Calculated properties

* ordered MoS₀.₂₅Se₁.₇₅ (space group Pm), (001) in-plane biaxial strain of -3%: DFT-LDA directional harmonic mean hole mass ⟨1/m_h*⟩⁻¹ 1.203 m_0
* Mg3ZnO4 (space group Cmmm), +1% uniaxial strain along [100]: HSE06@PBE calculated lowest direct bandgap 5.003 eV
* ordered Ga₀.₇₅Al₀.₂₅N (space group Cm), (010) in-plane biaxial strain of -3%: SevenNet-l3i5 (machine-learned potential) energy relative to the unstrained structure 22.38 meV per atom, mean in-plane stress (negative in compression) -10.47 GPa
* Cu₃S₂Se (space group P6̄m2): DFT-LDA volume per atom 16.9 Å³ per atom
* thortveitite-type magnesium pyroarsenate (space group C2/m): GGA-PBEsol cell length a 6.517 Å, length of lattice vector b 8.582 Å, lattice parameter c 4.782 Å, ρ 3.953 g cm⁻³, average nearest-neighbor distance 1.756 Å, cell angle beta (conventional cell) 102.8 degrees [measured: a = 6.567, b = 8.524, c = 4.739 Å (X-ray diffraction, on the paper's own axes), density = 4.004 g/cm³ (thortveitite type, X-ray density)]
* ordered Sn₀.₅Ge₀.₅Se₀.₇₅Te₀.₂₅ (space group Pm): GLLB-SC calculated band gap 0.85 eV
* θ-TaN (space group P-6m2), -0.5% biaxial strain in the (0001) plane: GGA-PBEsol DOS near E_F (about ±0.2 eV) 0.035 states/eV per atom, energy relative to the unstrained structure 1.407 meV per atom, mean in-plane stress (negative in compression) -4.242 GPa
* Y2Sc3N5 (space group Immm): GGA-PBEsol formation energy per atom -1.96 eV per atom
* praseodymium hexaboride (space group Pm3̄m): GGA-PBEsol volume per atom 9.9 Å³ per atom [measured: volume = 10.00 Å³/atom (diffraction)]
* BiGaO₃ (space group P6₃/mmc): LAK calculated band gap 1.99 eV
* wurtzite magnesium telluride (space group P6₃mc), (0001) in-plane biaxial strain of +1%: GGA-PBE wavenumber of the lowest-lying optical phonon at the Brillouin zone centre (negative if imaginary) 40.11 cm⁻¹, ⟨ε_∞⟩ 5.484
* InSe (space group I4/mcm): GGA-PBE (remark: without LO-TO splitting) maximum zone-center phonon frequency (no LO-TO splitting) 220 cm⁻¹ [measured: InSe (γ (3R), R3m): highest zone-centre phonon = 225 cm⁻¹ (single crystal, A1 nonpolar mode, Raman scattering)]
* M'-lutetium tantalate, +2% strain along [010], no Poisson relaxation: GGA-PBEsol electron band mass 1.92 m_0
* GaMg₂P₄V (space group I4̄): optB88-vdW wavenumber of the lowest-lying optical phonon at the Brillouin zone centre (negative if imaginary) 89.19 cm⁻¹
* CdGeTe₄Tl₂ (space group I4̄2m), uniaxial strain ε = +2% along [001]: GGA-PBEsol energy relative to the unstrained structure 1.616 meV per atom, σ_uniaxial (tensile > 0) 0.907 GPa
* ReTe₄W (space group P6̄m2): optB88-vdW DOS near E_F (about ±0.2 eV) 0.445 states/eV per atom
* ordered Hf₀.₅Zr₀.₅ (space group P6̄m2): GGA-PBEsol DOS near E_F (about ±0.2 eV) 0.906 states/eV per atom, average electron speed at the Fermi level 3.046 10⁵ m/s
* Ba2TiSnO6 (space group Fm-3m): GGA-PBEsol volume per atom 13.4 Å³ per atom
* O₆Pb₂RuZr (space group I4/m): GGA-PBE DOS near E_F (about ±0.2 eV) 0.294 states/eV per atom, degree of spin polarisation around E_F -96.78 %, largest atomic spin magnetic moment 1.382 μB
* CMoTi (space group P3m1), (101̄0) in-plane biaxial strain of +2.4%: rev-vdW-DF2 (remark: doubtful: the cells may differ in a second way, such as a distortion that only some of them made, so their differences needn't come from the stated change) volume per atom 12.8 Å³ per atom
* ordered Sn₀.₅Ge₀.₅O₂ (space group Pmn2₁), under biaxial strain of +2% in the (010) plane, other dimensions fixed: HSE06@PBE calculated lowest direct bandgap 1.784 eV
* ordered Sn₀.₂Si₀.₈C (space group Cm): PBEsol+D3(BJ) (remark: doubtful: it includes the strain energy of another functional's geometry) formation energy per atom -0.06 eV per atom
* InGa2Al3P6 (space group Pm): GGA-PBEsol ρ 3.421 g cm⁻³, average nearest-neighbor distance 2.374 Å, cell length a 5.511 Å, length of lattice vector b 3.907 Å, lattice parameter c 11.75 Å, cell angle beta (conventional cell) 90.02 degrees
* ScLuAl2Se6 (space group P21/c): SevenNet-0 (machine-learned potential) wavenumber of the lowest-lying optical phonon at the Brillouin zone centre (negative if imaginary) 10.72 cm⁻¹
* MnCd4S5 (space group P3m1): GGA-PBE net magnetic moment μ 0.50 μB/atom
* C₆Ta₅V (space group P3̄m1): GGA-PBE DOS near E_F (about ±0.4 eV) 0.356 states/eV per atom
* ScLuAlInO6 (space group R3), on the lattice of ScGaAlInO6: GGA-PBE average nearest-neighbor distance 1.963 Å, ⟨d_NN⟩ (Lu site, 6-fold coordination) 2.152 Å
* CoIrRuTa (space group Pmmm), (100) in-plane biaxial strain of -1%: r²SCAN cell length a 3.806 Å, length of lattice vector b 3.765 Å, lattice parameter c 3.818 Å, ρ 16.18 g cm⁻³, average nearest-neighbor distance 2.677 Å, shortest Ir–neighbor distance in the first coordination shell 2.677 Å
* SrLi9Co2 (space group P6/mmm): DFT-LDA (remark: doubtful: it includes the strain energy of another functional's geometry) formation energy per atom 0.30 eV per atom
* GdRe₄Si₂ (space group P4₂/mnm): PBE+U cell length a 7.422 Å, lattice parameter c 4.141 Å
* ordered W₀.₅Mo₀.₅Se₀.₂₅Te₁.₇₅ (space group P3m1), (0001) in-plane biaxial strain of -2%: optB88-vdW directional harmonic mean hole mass ⟨1/m_h*⟩⁻¹ 0.713 m_0, energy relative to the unstrained structure 10.50 meV per atom, mean in-plane stress (negative in compression) -3.277 GPa
* ordered Ga₀.₈Al₀.₂N (space group I4̄m2): GGA-PBE electron band mass 0.18 m_0